Calculated properties

1. YSnSbS4, 2D form, on the lattice of ScSnSbS4: PBEsol (remark: doubtful) electron affinity 4.32 eV
2. TiTaGe2 (space group Pmm2, #25), +2% biaxial strain in the (100) plane, other dimensions held: PBEsol N(E) within ~0.2 eV of EF 0.463 states/eV per atom, average Fermi velocity 5.645 10⁵ m/s, mean in-plane stress σ∥ (positive = tensile) 6.686 GPa
3. delafossite-type copper tantalum nitride, +0.8% biaxial strain in the (10-10) plane: r2SCAN atomic volume 12.6 Å3/atom; vs experiment: unstrained CuTaN2 (R-3m): volume = 12.38 Å³/atom (293 K, diffraction)
4. WHf2SiO8 (space group Pm): vdW-DF-C09 N(E) within ~0.4 eV of EF 0.239 states/eV per atom
5. NiCuSe2S2 (space group P2/m, #10), +4.5% shear strain between [010] and [100]: PBEsol theoretical bandgap energy 0.00 eV
6. Ta4NbC5 (space group R-3m, #166): PET-OMat-S (machine-learned potential) elastic stiffness coefficient c44 212.1 GPa, νH 0.263, vL (polycrystal) 6.486 km s⁻¹, aggregate shear-wave velocity VS 3.679 km s⁻¹, elastic-constant Debye temperature TD 543.2 K
7. Mn6BP (space group C2): PBE unit cell dimension a 12.16 Å, unit cell dimension b 4.303 Å, c-axis lattice parameter 8.578 Å, angle between the a and c axes of the conventional cell 132.5 deg
8. La3Si7 (space group Cmmm, #65): PBEsol formation energy -0.38 eV per atom
9. α-iron: LDA magnetization M 1.96 μB per atom; vs experiment: saturation moment per atom = 2.221 μB (0 K)
10. Ag2Al2SeS3 (space group C2, #5), +1.5% biaxial strain in the (001) plane: HSE06@PBE theoretical bandgap energy 2.79 eV
11. AgBiAsI (space group Pm), at 1.5 GPa: PBE atomic volume 27.8 Å3/atom
12. Al3GaP4 (space group P-43m, #215): PBE+D3(BJ) formation energy -0.54 eV per atom
13. RuNiAl3 (space group I4mm, #107), -1% biaxial strain in the (110) plane: SevenNet-l3i5 (machine-learned potential) energy difference ΔE with respect to the unstrained lattice 1.955 meV atom⁻¹, mean in-plane stress σ∥ (positive = tensile) -2.367 GPa
14. KLaTi2O6 (space group P4/mmm, #123): SevenNet-0 (machine-learned potential) energy relative to the ordered Amm2 structure 24.13 meV atom⁻¹
15. Al3InP4 (space group P-43m), -1% uniaxial strain along [001]: GFN1-xTB (tight binding) (remark: without LO-TO splitting) maximum zone-center phonon frequency (no LO-TO splitting) 364 cm⁻¹
16. Al2AsSb (space group P3m1), +2% uniaxial strain along [1-100], other dimensions held: PBE+D3 mh* (harmonic average over directions) 0.219 mₑ, energy difference ΔE with respect to the unstrained lattice 3.474 meV atom⁻¹, uniaxial tensile stress (negative in compression) 2.046 GPa
17. GaNbC2 (space group P6_3mc, #186), +3% biaxial strain in the (11-20) plane: PBEsol (remark: doubtful) energy difference ΔE with respect to the unstrained lattice 16.44 meV atom⁻¹
18. Zr2Ni2ZnGe (space group Amm2, #38), -1% uniaxial strain along [010]: PBE N(E) within ~0.4 eV of EF 0.979 states/eV per atom, near-EF spin polarization 8.05 %, largest atomic spin magnetic moment 0.316 μB, energy difference ΔE with respect to the unstrained lattice 0.914 meV atom⁻¹, uniaxial tensile stress (negative in compression) -1.844 GPa
19. wurtzite beryllium selenide (space group P6_3mc, #186): LDA theoretical bandgap energy 3.83 eV; vs experiment: BeSe (F-43m): band gap = 4.0 eV
20. HfZr3C3N (space group R3m, #160), -0.8% biaxial strain in the (11-20) plane: PET-OMat-S (machine-learned potential) energy difference ΔE with respect to the unstrained lattice 2.561 meV atom⁻¹, mean in-plane stress σ∥ (positive = tensile) -4.051 GPa
21. Mg8S4Se3Te (space group P3m1, #156), +2.25% biaxial strain in the (0001) plane, other dimensions held: PBE theoretical bandgap energy 1.29 eV
22. ZrTi6N7 (space group C2/m, #12): PBEsol N(E) within ~0.4 eV of EF 0.404 states/eV per atom
23. alpha-tungsten trioxide (space group P4/nmm, #129), +3% uniaxial strain along [110]: PBE energy difference ΔE with respect to the unstrained lattice 18.37 meV atom⁻¹, uniaxial tensile stress (negative in compression) 13.68 GPa
24. TaNbO5 (space group Pmn2_1, #31): PET-MAD-S 1.6 (machine-learned potential) atomic volume 13.9 Å3/atom